Computed values

AM05 predicts that a neutral H interstitial defect in AlIn$_{3}$P$_{3}$Sb (#8) (32-site supercell, all Δμ = 0 relative to the elemental phases) (remark: doubtful: it includes the strain energy of another functional's geometry) has a formation energy of 1.15 eV.
PBEsol gives the (110) cubic cerium dioxide surface (d$_{slab}$ = 9.5 Å) a VBM depth below vacuum of 4.86 eV. Measurements on CeO2 (Fm-3m) find an ionisation energy of 7.7 eV (film, (111) face, photoelectron spectroscopy).
GW (G₀W₀@r2SCAN) predicts that Al$_{2}$GeS (#122) has a theoretical E$_{g}$ (direct) of 2.183 eV.
r2SCAN+rVV10 predicts that the (100) Ni$_{2}$CaO$_{5}$ surface (#59) (d$_{slab}$ = 8.9 Å) has a VBM depth below vacuum of 4.52 eV.